{"compound": "1T-Li2MnO2", "experiment": "a = 3.195, c = 5.303 Å (diffraction)", "method": "DFT-PBEsol", "a-axis lattice constant [Å]": 3.167, "c [Å]": 5.234}
{"compound": "CaMgHf2P4", "space_group": "P4/mmm, tetragonal", "system": "Ca_Hf⁰, vs. pure elements, 64 atoms/cell", "method": "PET-OMAD-S (machine-learned potential)", "formation energy [eV]": 0.85}
{"compound": "SnPbSi2Ge4", "space_group": "Pm, monoclinic", "method": "DFT (LDA)", "energy relative to the composition-weighted average of SnSi3Ge4 and SnPb3Ge4 in their Amm2 forms [meV per atom]": 47.00, "maximum phonon frequency at Γ (simulation cell) [cm^-1]": 382.3}
{"compound": "InGaAlP3", "space_group": "Imm2", "method": "DFT-PBE", "remark": "without LO-TO splitting", "highest phonon wavenumber at q = 0 (without LO–TO splitting) [cm^-1]": 416}
{"compound": "magnesium metasilicate (MgSiO3)", "space_group": "C2/m, monoclinic", "system": "(001) surface, 16.5 Å thick layer", "method": "DFT-PBEsol", "CBM depth below vacuum [eV]": 3.31}
{"compound": "L12 MnNi3", "space_group": "Pm-3m, cubic", "system": "Al_Ni, with 16.7% aluminum", "method": "DFT-PBEsol", "average distance from the dopant site to its 12 nearest neighbors [Å]": 2.519, "atomic volume change ΔΩ/Ω0 [%]": 4.577}
{"compound": "Cu4SeTe3", "space_group": "P-6m2, hexagonal", "system": "As_Te (site 1 of 2), sublattice concentration 1/12", "method": "DFT-PBEsol", "substitutional energy [eV]": 0.05}
{"compound": "pyrite-type platinum diphosphide", "system": "(001) surface, 5.7 Å thick layer", "method": "PET-OMAD-S (machine-learned potential)", "surface energy per unit area [J/m2]": 1.43}
{"compound": "KNa2AuO2", "space_group": "Pnnm, orthorhombic", "system": "(001) surface, 7.9 Å thick layer", "method": "HSE06@PBE", "ionization energy [eV]": 4.14}
{"compound": "anti-Ruddlesden–Popper Ca4Bi2O", "system": "(100) surface, 4.7 Å thick layer", "method": "DFT-r2SCAN", "ionization energy [eV]": 3.35}
{"compound": "NbCo3", "space_group": "P63/mmc, hexagonal", "system": "(0001) surface, 6.2 Å thick layer", "method": "RPBE", "remark": "doubtful: it includes the strain energy of another functional's geometry", "surface energy per unit area [J/m2]": 2.44}
{"compound": "MgSn2O3", "space_group": "P21/m, monoclinic", "system": "(010) surface, 4.0 Å thick layer", "method": "PBE0@PBE", "calculated E_gap [eV]": 3.69}
{"compound": "wurtzite AlN", "space_group": "P63mc", "system": "(10-10) surface, 10.8 Å film", "experiment": "bulk AlN (2H, P63mc): band gap = 6.2 eV (300 K)", "method": "HSE06@PBE", "calculated E_gap [eV]": 3.88}
{"compound": "HfO2", "space_group": "Pbca", "system": "(001) surface, 10.1 Å film", "method": "DFT-PBEsol", "ionization energy [eV]": 7.24}
{"compound": "lanthanum aluminate (LaAlO3)", "space_group": "Imma, orthorhombic", "experiment": "LaAlO3 (amorphous): band gap = 5.6 eV", "method": "DFT-PBEsol", "calculated largest energy gap near the Fermi level [eV]": 3.723, "calculated HOMO-LUMO gap [eV]": 3.723}
{"compound": "LiTiO2", "space_group": "I41/amd, tetragonal", "system": "(001) surface, 4.2 Å thick layer", "method": "DFT-r2SCAN", "average nearest-neighbour interatomic distance [Å]": 2.011, "film thickness measured between the outermost atomic centers [Å]": 2.176, "shortest interatomic distance d_min [Å]": 1.998}
{"compound": "CdSb", "space_group": "Pbca", "system": "(010) surface, 8.2 Å film", "method": "PBE+D3(BJ)", "CBM depth below vacuum [eV]": 3.71}
{"compound": "Pd2Ni3", "space_group": "Immm, orthorhombic", "system": "(001) surface, 20.3 Å thick layer", "method": "DFT-PBEsol", "remark": "doubtful: it includes the strain energy of another functional's geometry", "surface energy per unit area [J/m2]": 2.11}
{"compound": "GaAlN2", "space_group": "R3m, rhombohedral", "system": "(11-20) surface, 4.7 Å thick layer", "method": "HSEsol", "ionization energy [eV]": 6.15}
{"compound": "Cu2Al3", "space_group": "R-3m, rhombohedral", "method": "EAM (force field)", "atomic volume [Å3/atom]": 13.4}
{"compound": "AlCu", "space_group": "P21/m, monoclinic", "system": "(010) surface, 5.4 Å thick layer", "method": "DFT-PBEsol", "remark": "doubtful", "near-Fermi-level density of states (DOS, window half-width ≈ 0.2 eV) [states/eV per atom]": 0.419}
{"compound": "L12 lanthanum tristannide", "system": "(111) surface, 13.7 Å thick layer", "method": "PW91", "remark": "doubtful: it includes the strain energy of another functional's geometry", "surface energy per unit area [J/m2]": 0.42}
{"compound": "ruthenium (Ru)", "system": "(11-20) surface, 9.5 Å thick layer", "method": "DFT-PBE", "near-Fermi-level density of states (DOS, window half-width ≈ 0.2 eV) [states/eV per atom]": 1.443}
{"compound": "ScGaN2", "space_group": "P3m1, trigonal", "method": "DFT-HSE06", "calculated E_gap [eV]": 3.39}
{"compound": "SnPtS4", "space_group": "P2/m, monoclinic", "system": "S_i⁰, vs. pure elements, 24 atoms/cell", "method": "PBE+D3(BJ)", "formation energy [eV]": 1.90}
{"compound": "Li4SiGeO6", "space_group": "Cm, monoclinic", "system": "(010) surface, 14.2 Å thick layer", "method": "HSE06@PBE", "calculated minimum direct energy gap [eV]": 6.073}
{"compound": "Al6N5P", "space_group": "P3m1", "system": "neutral N vacancy (site 5 of 5), 36-atom cell", "method": "revPBE", "near-Fermi-level density of states (DOS, window half-width ≈ 0.4 eV) [states/eV per atom]": 0.162}
{"compound": "GaB5As6", "space_group": "Cm, monoclinic", "system": "V_As⁰ (site 4 of 6), 36-atom simulation cell", "method": "DFT-PBE", "net spin magnetic moment per cell [μ_B]": 0.989, "largest on-site spin moment [μ_B]": 0.227}
{"compound": "Zn3SeTe2", "space_group": "Cmc21, orthorhombic", "system": "V_Te⁰ (site 2 of 2), 24-atom simulation cell", "method": "DFT-PBE", "average outward breathing displacement of the defect's nearest neighbours [Å]": -0.037, "maximum host-atom displacement Δr_max [Å]": 1.223}
{"compound": "tungsten mononitride (WN)", "space_group": "P63mc, hexagonal", "system": "(10-10) surface, 5.1 Å thick layer", "experiment": "WN (phase not stated): work function = 5 eV", "method": "DFT (LDA)", "vacuum work function [eV]": 5.17}
{"compound": "ceria (CeO2)", "space_group": "I41/amd, tetragonal", "system": "(001) surface, 5.9 Å thick layer", "experiment": "CeO2 (Fm-3m): mean surface energy = 1.16 J/m² (surface enthalpy, anhydrous surface, averaged over facets, calorimetry on nanoparticles)", "method": "revTPSS", "remark": "doubtful: it includes the strain energy of another functional's geometry", "surface energy per unit area [J/m2]": 0.79}
{"compound": "HfZrS3Se", "space_group": "Pm, monoclinic", "method": "PBE+D3(BJ)", "B0 [GPa]": 38}